Calculated properties

MoPt2-type VNi2, +3.6% (001) biaxial strain by MEAM (force field) (remark: doubtful: it relaxed to a cell whose proportions differ from the given one's by over 8%) → average volume per atom 12.7 Å³/atom; vs measured: unstrained VNi2 (Immm): volume 11.57 Å³/atom (diffraction)
Ca4Pt4Si3Ge (R3) by DFT-LDA → average volume per atom 20.6 Å³/atom
Lu3O4At (P4/mmm) by r2SCAN meta-GGA → average volume per atom 17.5 Å³/atom
BaCaPb (Pnma) by DFT (PBEsol) → average volume per atom 37.6 Å³/atom
MoRu3Ge4 (R3) by DFT (PBEsol) → average volume per atom 14.3 Å³/atom
Y2Pt3PdAl2 (P3m1), -1% uniaxial deformation along [0001] by DFT (PBEsol) → average volume per atom 18.2 Å³/atom
SrAuAs (P-6m2), -1.2% biaxial strain in the (0001) plane by r2SCAN meta-GGA → average volume per atom 24.6 Å³/atom
Zr3AlN (Cmcm), +1% uniaxial deformation along [010] by DFT (PBEsol) → average volume per atom 17.2 Å³/atom
fergusonite gadolinium orthoniobate by SevenNet-0 (machine-learned potential) → average volume per atom 13.1 Å³/atom
MgHf2N (C2/m) by MS0 → average volume per atom 17.0 Å³/atom
Sr3Fe2SnSe9 (P-3m1) by DFT (PBEsol) → average volume per atom 24.3 Å³/atom
Ti3FeCu (Fmmm) by DFT (PBEsol) → average volume per atom 14.6 Å³/atom
ZnPt4Ni2Pd2 (Imm2) by r2SCAN meta-GGA → average volume per atom 14.1 Å³/atom
La2AsPO8 (I-4) by HSE06 hybrid DFT → average volume per atom 12.8 Å³/atom
ordered CaAl0.5Ga0.5N (Ima2) by PET-MAD-S 1.6 (machine-learned potential) → average volume per atom 15.9 Å³/atom
Ag4PbGeSe2Te4 (Cm) by PET-MAD-S 1.6 (machine-learned potential) → average volume per atom 29.4 Å³/atom
Ca2LaInS4 (P2/m), -1.2% (001) biaxial strain by r2SCAN meta-GGA → average volume per atom 25.3 Å³/atom
ordered W0.75Mo0.25N (Cm) by r2SCAN meta-GGA → average volume per atom 10.2 Å³/atom
Zr4RuSi4 (C2/m) by PET-OMat-S (machine-learned potential) → average volume per atom 17.3 Å³/atom
Cu3ZnAl2 (Imma), -2.4% (001) biaxial strain by r2SCAN meta-GGA → average volume per atom 12.3 Å³/atom
In2AsP (P4/mmm) by PET-OMAD-S (machine-learned potential) → average volume per atom 21.5 Å³/atom
RuH3 (Pm-3m) by DFT (PBEsol) → average volume per atom 5.4 Å³/atom
bismuth(III) bromide (BiBr3) (P21/c), -1% uniaxial deformation along [010] by vdW-DF2 → average volume per atom 36.7 Å³/atom; vs measured: unstrained BiBr3 (C2/m): volume 36.37 Å³/atom (diffraction)
ZrPdAuTl (F-43m) by TM → average volume per atom 18.7 Å³/atom
MoRuSi (P-6m2) by HSE06 hybrid DFT → average volume per atom 13.7 Å³/atom
Ta2Mo5 (R-3m) by MS0 → average volume per atom 16.0 Å³/atom
YInGaN3 (Imm2) by r2SCAN meta-GGA → average volume per atom 12.4 Å³/atom
Sr2Pd4As3 (I-4m2), at 6 GPa by r2SCAN meta-GGA → average volume per atom 19.7 Å³/atom
Hf3Ti3Ru4Ir2 (P4/mmm) by HSE06 hybrid DFT → average volume per atom 15.7 Å³/atom
Mn3B4 (Immm), +2% (010) biaxial strain by SevenNet-0 (machine-learned potential) → average volume per atom 8.2 Å³/atom; vs measured: unstrained Mn3B4 (Immm): volume 8.24 Å³/atom (diffraction)
Pt2In3 (P-3m1) by vdW-DF2 → average volume per atom 23.8 Å³/atom
ordered Ta0.5Nb0.5Zn2Tl (P4/mmm), +0.5% (110) biaxial strain by DFT (PBEsol) → average volume per atom 16.9 Å³/atom